First-principles data

- monoclinic Cs3Co2F9 (C2/c): HSE06 theoretical smallest direct gap 4.11 eV, D_calc 4.14 g/cm³, decomposition energy (negative if stable) -6 meV atom⁻¹
- bradleyite (Na3Mg(CO3)(PO4)): r2SCAN+U theoretical smallest direct gap 5.37 eV
- AlAsO4·H2O (P-1): HSE06 theoretical smallest direct gap 5.88 eV
- orthorhombic Ca2PN3 (Cmce): HSE06 theoretical smallest direct gap 3.94 eV
- Ca2ScNbO6 (P21/c): HSE06 theoretical smallest direct gap 4.91 eV
- Ba2ScSbO6 (Fm-3m): HSE06 theoretical smallest direct gap 5.49 eV; vs experiment: band gap 4.2 eV (powder, diffuse reflectance)
- Mg3NiO4 (Pm-3m): HSE06 theoretical smallest direct gap 5.49 eV, D_calc 4.42 g/cm³, decomposition energy (negative if stable) -5 meV atom⁻¹
- triclinic Na2H4Te2O7 (P-1): HSE06 theoretical smallest direct gap 5.09 eV